Calculated properties

Formula & Space group & System & experiment & Theory & Remark & Result \\
\hline
anti-ThCr2Si2-type Er2BiO2 & - & - & - & LDA+U & - & net spin moment 1.2 μ_B/atom \\
RbKCaSnO4 & P2/m & +3% biaxial strain in the (001) plane, other dimensions held & - & r2SCAN+rVV10+SOC & - & strain energy per atom 18.88 meV/atom; half-trace of the in-plane stress tensor (compression negative) 6.232 GPa \\
MnCo3 & Pm-3m, #221 & - & Co0.75Mn0.25 (alloy, Fm-3m): saturation moment per atom 0.5 μB (magnetisation) & DFT (LDA) & - & net spin moment 0.4 μ_B/atom \\
Nb5Cr & Cmmm, #65 & -2.4% biaxial strain in the (010) plane & - & DFT-PBEsol & - & volume 16 Å³ per atom \\
HfTiSn2C4 & P3m1, #156 & - & - & DFT-PBEsol & doubtful & static relative permittivity 19 \\
NaInTiF6 & P312 & - & - & QSGW & - & calculated band gap 6.7 eV \\
Ir3P3I5Cl & P31m, #157 & - & - & r2SCAN+D3(BJ) & - & ρ 7.454 g cm⁻³; mean distance to the closest neighbouring atom 2.452 Å; length of lattice vector a 6.394 Å; lattice constant c 8.428 Å; mean Ir–neighbor distance (6 nearest neighbors) 2.534 Å \\
Al3Ga2PAs4 & Imm2, #44 & - & - & optB88-vdW & - & calculated direct band gap 1.187 eV \\
Sn3H12GaN & R3m, #160 & - & - & r2SCAN+D3(BJ) & without LO-TO splitting & highest optical phonon frequency at Γ 1987 cm^-1 \\
defect chalcopyrite CdAl2Se4 & I-4 & - & - & DFT-r2SCAN & - & ΔH_f -1.0 eV per atom \\
Co2Fe3 & C2/m, #12 & -2.4% biaxial strain in the (001) plane & - & DFT-PBEsol & - & electronic density of states near the Fermi level (within about 0.2 eV) 0.861 states/eV per atom; DOS spin polarization near E_F -43.80 %; maximum local spin moment 2.538 Bohr magnetons; strain energy per atom 19.01 meV/atom; half-trace of the in-plane stress tensor (compression negative) -11.92 GPa \\
Ir3Au & R-3m, #166 & - & - & DFT-PBEsol & - & volume 15 Å³ per atom \\
Ta4P4Te3Se & C2, #5 & - & - & DFT-HSE06 & - & ΔH_f -0.6 eV per atom \\
Zr2VAl3 & R-3m & +1.2% uniaxial strain along [0001] & - & DFT-PBEsol & - & net spin moment 0.1 μ_B/atom \\
CdCuOS & P4/nmm, #129 & - & - & DFT-r2SCAN & - & length of lattice vector a 3.805 Å; lattice constant c 8.958 Å; ρ 5.736 g cm⁻³; mean distance to the closest neighbouring atom 2.313 Å; minimum first-shell distance around Cu 1.934 Å; maximum first-shell bond length around copper 1.934 Å \\
TiMoZn4 & F-43m, #216 & - & - & DFT-PBEsol & - & bulk elastic modulus 156 GPa \\
MoNi2Ga & P4/mmm, #123 & on the lattice of MoNi2Al & - & DFT-PBEsol & doubtful & mean Fermi speed 3.427 10⁵ m/s \\
CsIn4Cl5 & I4/m, #87 & - & - & DFT-r2SCAN & - & hole effective mass (harmonic mean over directions) 0.755 m_e \\
Cd4SnTe5 & Immm & - & - & DFT-r2SCAN & - & ρ 6.969 g cm⁻³; mean distance to the closest neighbouring atom 3.041 Å; length of lattice vector a 4.336 Å; lattice parameter b 6.128 Å; lattice constant c 21.64 Å; average Cd-site bond length (6 nearest neighbors) 3.056 Å \\
HgSb2S4 & C2/m, #12 & - & - & DFT-PBEsol & - & average electron effective mass 0.32 m_e \\
SbSeS & Cm & - & - & r2SCAN+rVV10 & - & average electron effective mass 0.27 m_e \\
CuAu2AsTe4 & I-42m & - & - & DFT-PBEsol & without LO-TO splitting & highest optical phonon frequency at Γ 185 cm^-1 \\
AgGaSn2 & P4/mmm, #123 & - & - & optPBE-vdW & - & elastic modulus C13 38.19 GPa; elastic modulus C33 56.93 GPa; elastic modulus C44 15.13 GPa; Poisson's ratio (Voigt–Reuss–Hill average) 0.395; polycrystalline longitudinal sound velocity 2.854 km s⁻¹; S-wave velocity of the polycrystalline material 1.189 km s⁻¹ \\
NaLiAu2Pb2Te4 & P2, #3 & -2% uniaxial strain along [100] & - & PET-OMat-S (machine-learned potential) & - & strain energy per atom 0.996 meV/atom; stress along the uniaxial loading direction (positive for tension) -0.468 GPa \\
LiBeP & P4/nmm & +1.5% uniaxial strain along [001] & - & GW (G₀W₀@PBE) & - & calculated direct band gap 2.421 eV \\
Ca6Mg2C & Fm-3m, #225 & - & - & PET-OMAD-S (machine-learned potential) & without LO-TO splitting & highest optical phonon frequency at Γ 391 cm^-1 \\
Y2AgCu3 & P4mm, #99 & - & - & DFT-PBEsol & - & bulk elastic modulus 92 GPa \\
zinc blende cadmium(II) selenide & F-43m, #216 & -2.4% uniaxial strain along [111] & - & DFT-r2SCAN & - & strain energy per atom 3.224 meV/atom; stress along the uniaxial loading direction (positive for tension) -1.370 GPa \\
RbKH2Cl4 & I422, #97 & - & - & PET-OMat-S+D3(BJ) (machine-learned potential) & - & ΔH_f -1.5 eV per atom \\
Hf3SSe4Te & P3m1, #156 & -0.5% uniaxial strain along [11-20] & - & r2SCAN+D3(BJ) & - & length of lattice vector a 3.759 Å; lattice constant c 18.82 Å; ρ 7.313 g cm⁻³; mean distance to the closest neighbouring atom 2.659 Å; minimum first-shell distance around Te 2.865 Å; maximum first-shell bond length around tellurium 2.870 Å \\
PtSn2Se6 & R-3, #148 & - & - & HSE06+D3(BJ) & - & average electron effective mass 0.49 m_e \\
W2Ru2CN & Pm, #6 & - & - & DFT-HSE06 & - & ΔH_f 0.2 eV per atom \\